With DFT (PBEsol), we obtain for SnTaSe₄ (space group P3̄m1) (+3% biaxial strain in the (0001) plane) an average DOS within approximately ±0.2 eV of the Fermi level of 0.398 states/eV per atom.
With rev-vdW-DF2, we obtain for Pb₂AlPd₃Br₂ (space group Imm2) (at 3 GPa) an average DOS within approximately ±0.2 eV of the Fermi level of 0.349 states/eV per atom.
With DFT (PBE), we obtain for NiCoGeSi (space group P2₁) (-2.4% uniaxial strain along [100]) an average DOS within approximately ±0.2 eV of the Fermi level of 0.471 states/eV per atom, a strain energy per atom of 4.081 meV atom⁻¹ and a σ (uniaxial, tension positive) of -4.579 GPa.
With DFT-LDA, we obtain for CsCl-type CaTl (space group Pm-3m) an average DOS within approximately ±0.2 eV of the Fermi level of 0.471 states/eV per atom and an average electron speed at the Fermi level of 9.106 10⁵ m/s.
Calculations on PdBe₅ (space group F4̄3m) with DFT (PBE) yield an average DOS within approximately ±0.2 eV of the Fermi level of 0.147 states/eV per atom, a Hill shear modulus of 130.0 GPa, a Hill Young's modulus E_H of 302.2 GPa, a second-order elastic constant C11 of 337.4 GPa, a second-order elastic constant C12 of 54.92 GPa and a second-order elastic constant C44 of 123.1 GPa.
Calculations on CuNiIr (space group Fmm2) with DFT (PBE) yield an average DOS within approximately ±0.2 eV of the Fermi level of 1.304 states/eV per atom, an average electron speed at the Fermi level of 2.797 10⁵ m/s, a spin polarisation of the electronic states near the Fermi level of -24.03 % and a maximum atom-resolved spin moment of 0.557 Bohr magnetons.
Calculations on Ag₂LiGe (space group Fm3̄m) with PBEsol+D3(BJ) yield an average DOS within approximately ±0.2 eV of the Fermi level of 0.254 states/eV per atom and an average electron speed at the Fermi level of 9.833 10⁵ m/s.
Calculations on SnCuNi₂ (space group R3m) (-1% biaxial strain in the (0001) plane) with DFT (PBE) yield an average DOS within approximately ±0.2 eV of the Fermi level of 0.468 states/eV per atom.
Calculations on rock-salt HgS (space group Fm-3m) (at 6 GPa) with DFT (PBEsol) yield an average DOS within approximately ±0.2 eV of the Fermi level of 0.450 states/eV per atom and an average electron speed at the Fermi level of 5.881 10⁵ m/s.
Calculations on Cu₂CaSrO₄ (space group P4/mmm) (+0.5% biaxial strain in the (001) plane) with PW91 yield an average DOS within approximately ±0.2 eV of the Fermi level of 0.182 states/eV per atom.
With DFT (PBE), we obtain for RuWO₄ (space group Cmmm) an average DOS within approximately ±0.2 eV of the Fermi level of 0.498 states/eV per atom.
Calculations on ZnPd (space group R3̄m) with DFT-LDA yield an average DOS within approximately ±0.2 eV of the Fermi level of 0.374 states/eV per atom.
Calculations on Al₂CuMg (space group Cmcm) (+0.75% shear strain between [100] and [010]) with DFT (PBE) yield an average DOS within approximately ±0.2 eV of the Fermi level of 0.275 states/eV per atom, a strain energy per atom of 0.107 meV atom⁻¹ and a shear stress τ of 0.262 GPa.
With DFT (PBEsol), we obtain for CrFeCN (space group P3m1) (-2.4% biaxial strain in the (0001) plane) an average DOS within approximately ±0.2 eV of the Fermi level of 0.609 states/eV per atom, an average electron speed at the Fermi level of 2.581 10⁵ m/s, a spin polarisation of the electronic states near the Fermi level of -22.63 % and a maximum atom-resolved spin moment of 0.918 Bohr magnetons.
Calculations on CaCu5-type LaCu5 (space group P6/mmm) with LAK yield an average DOS within approximately ±0.2 eV of the Fermi level of 0.644 states/eV per atom.
Calculations on Cu₃Mn (space group P4/mmm) with WC (remark: not the ground state) yield an average DOS within approximately ±0.2 eV of the Fermi level of 0.546 states/eV per atom, an average electron speed at the Fermi level of 4.921 10⁵ m/s, a spin polarisation of the electronic states near the Fermi level of -44.95 % and a maximum atom-resolved spin moment of 3.289 Bohr magnetons.
Calculations on AlPdY (space group P6̄2m) (on the lattice of YNiAl) with DFT (PBE) yield an average DOS within approximately ±0.2 eV of the Fermi level of 0.649 states/eV per atom.
Calculations on V₂TiWSi₄ (space group Pmm2) with DFT (PBEsol) yield an average DOS within approximately ±0.2 eV of the Fermi level of 0.489 states/eV per atom.
With DFT (PBE), we obtain for MnFeCo3Ni3 (space group P4mm) an average DOS within approximately ±0.2 eV of the Fermi level of 1.173 states/eV per atom, a spin polarisation of the electronic states near the Fermi level of -3.48 % and a maximum atom-resolved spin moment of 2.682 Bohr magnetons.
With revPBE, we obtain for CoPt2Ni (space group Cmmm) an average DOS within approximately ±0.2 eV of the Fermi level of 1.252 states/eV per atom, an average electron speed at the Fermi level of 3.008 10⁵ m/s, a spin polarisation of the electronic states near the Fermi level of -64.45 % and a maximum atom-resolved spin moment of 2.000 Bohr magnetons.
Calculations on TaInS2 (space group P63/mmc) with r2SCAN meta-GGA yield an average DOS within approximately ±0.2 eV of the Fermi level of 0.374 states/eV per atom.
With PBEsol+SOC, we obtain for SnGe (space group Cm) an average DOS within approximately ±0.2 eV of the Fermi level of 0.434 states/eV per atom.
With DFT (PBEsol), we obtain for WC (space group Cmcm) (-3.6% uniaxial strain along [100], other dimensions held) an average DOS within approximately ±0.2 eV of the Fermi level of 0.395 states/eV per atom, an average electron speed at the Fermi level of 7.666 10⁵ m/s, a strain energy per atom of 33.42 meV atom⁻¹ and a σ (uniaxial, tension positive) of -26.98 GPa.
With r2SCAN meta-GGA, we obtain for Zr₄HfN₅ (space group R3̄m) (+3% uniaxial strain along [0001]) an average DOS within approximately ±0.2 eV of the Fermi level of 0.329 states/eV per atom.
Calculations on SnSi₂ (space group P6/mmm) with DFT-LDA yield an average DOS within approximately ±0.2 eV of the Fermi level of 0.548 states/eV per atom, an average electron speed at the Fermi level of 10.77 10⁵ m/s and a total energy with respect to the P3̄m1 structure of 285.1 meV atom⁻¹.
With DFT (PBEsol), we obtain for GaBi (space group R-3m) an average DOS within approximately ±0.2 eV of the Fermi level of 0.529 states/eV per atom.
With LAK, we obtain for TaZrBa₂O₆ (space group P4/mmm) (+2% uniaxial strain along [100]) an average DOS within approximately ±0.2 eV of the Fermi level of 0.206 states/eV per atom.
When CrFeAs (P-62m) is measured, the ordered moment is 1.11 μB (single crystal, for Cr, 2.5 K, single-crystal neutron diffraction). Calculations on CrFeAs (space group P-62m) with r2SCAN meta-GGA (remark: not the ground state) yield an average DOS within approximately ±0.2 eV of the Fermi level of 0.911 states/eV per atom, a spin polarisation of the electronic states near the Fermi level of -42.58 % and a maximum atom-resolved spin moment of 2.892 Bohr magnetons.
Calculations on BiCuF₄ (space group Cmmm) (at 8 GPa) with optB88-vdW (remark: doubtful) yield an average DOS within approximately ±0.2 eV of the Fermi level of 0.395 states/eV per atom.
With BLYP, we obtain for NiCoGe (space group P3m1) (on the lattice of PdNiGe) an average DOS within approximately ±0.2 eV of the Fermi level of 0.962 states/eV per atom, a spin polarisation of the electronic states near the Fermi level of -39.57 % and a maximum atom-resolved spin moment of 1.250 Bohr magnetons.
Calculations on Sn (space group P63/mmc) with AM05 yield an average DOS within approximately ±0.2 eV of the Fermi level of 0.041 states/eV per atom.
Calculations on a nanosheet of VMoTe₄ with r2SCAN meta-GGA yield an average DOS within approximately ±0.2 eV of the Fermi level of 0.560 states/eV per atom.